Computed values

Al2In4N3Sb3 [P3m1, #156] | PBEsol | cell volume per atom 20.2 Å3/atom
BrClIY [P-1, #2], -0.5% uniaxial strain along [010] | MACE-MPA-0+D3(BJ) (machine-learned potential) | cell volume per atom 30.6 Å3/atom
Ta4Ga3Al [Pmm2], +0.5% uniaxial strain along [001] | MACE-MPA-0 (machine-learned potential) | cell volume per atom 16.4 Å3/atom
ordered HfSb0.5As0.25P0.25 [P-3m1, #164] | HSE06 | cell volume per atom 21.0 Å3/atom
C6H4F8N2O6 [P-1, #2], -0.5% uniaxial strain along [100] | r2SCAN+D3(BJ) | cell volume per atom 10.5 Å3/atom; vs experiment: unstrained C6H4F8N2O6 (P-1): volume = 11.69 Å³/atom (293 K, diffraction)
C4H5BrN2O [P-1, #2], at 2 GPa | r2SCAN+rVV10 | cell volume per atom 9.5 Å3/atom; vs experiment: C4H5BrN2O (P-1) at ambient pressure: volume = 11.53 Å³/atom (293 K, diffraction)
Co2Ni3Pt [R-3m, #166] | MACE-MPA-0 (machine-learned potential) | cell volume per atom 11.8 Å3/atom
C5Si2Ti2V [P3m1, #156] | AM05 | cell volume per atom 11.5 Å3/atom
AlCuMg2 [P6_3/mmc, #194] | PBEsol | cell volume per atom 17.3 Å3/atom
GdMn2Si2 [I4/mmm] | optPBE-vdW | cell volume per atom 16.0 Å3/atom
Bi2O3Sb2 [R-3m, #166] | vdW-DF3-opt2 | cell volume per atom 20.6 Å3/atom
Al2BiGa3P4 [R3m, #160] | optPBE-vdW | cell volume per atom 23.2 Å3/atom
Cr3Se4 [R-3, #148] | r2SCAN | cell volume per atom 19.0 Å3/atom
ordered Cd0.75Hg0.25S [Amm2, #38] | AM05 | cell volume per atom 26.6 Å3/atom
ordered PbS0.25Se0.25Te0.5 [Imma, #74], Imma order with 62% unlike pairs | r2SCAN | cell volume per atom 31.6 Å3/atom
Cu7W [Fm-3m, #225] | EAM (force field) | cell volume per atom 12.3 Å3/atom